[PET-OMAD-S (machine-learned potential)] hexagonal AuZn5 [P-62m], at 2.5 GPa: volume = 14 Å³ per atom
[DFT (LDA)] monoclinic PSeCl [P2_1/m]: volume = 21 Å³ per atom
[HISS] triclinic CaGe2O5 [P-1], +2% (100) biaxial strain: volume = 12 Å³ per atom [experiment: unstrained CaGe2O5 (P-1): volume 11.35 Å³/atom (diffraction)]
[HSE12] orthorhombic Hf3ScN [Cmcm]: volume = 19 Å³ per atom
[DFT-PBEsol] KLiO [Cmce]: volume = 15 Å³ per atom
[DFT-HSE06] Ca3In2O6 [I4/mmm]: volume = 14 Å³ per atom
[DFT-PBEsol] cubic Nb6PdAu [Pm-3]: volume = 17 Å³ per atom
[PET-OMat-S (machine-learned potential)] CrB-type yttrium monosilicide [Cmcm], under uniaxial strain of -0.8% in the [100] direction: volume = 22 Å³ per atom
[PBEsol+SOC] tetragonal ZrAl2Si [I-4m2]: volume = 16 Å³ per atom
[DFT-HSE06] orthorhombic Ga2TaAsO8 [Cmmm]: volume = 10 Å³ per atom
[PBEsol+SOC] rhombohedral CaPdH6 [R-3m]: volume = 9 Å³ per atom
[DFT-PBEsol] monoclinic BaSrPtI [P2_1/m]: volume = 34 Å³ per atom
[PET-OMAD-S (machine-learned potential)] Cd5STe4 [I-4m2]: volume = 32 Å³ per atom
[r2SCAN+D3(BJ)] monoclinic ordered AuGaSe1.5S0.5 [Cm]: volume = 25 Å³ per atom
[DFT-PBEsol] tetragonal Mg3Sc2Rh [P4/mmm]: volume = 21 Å³ per atom
[DFT-HSE06] InAlPSb [R3m], +1.2% uniaxial strain along [1-100]: volume = 28 Å³ per atom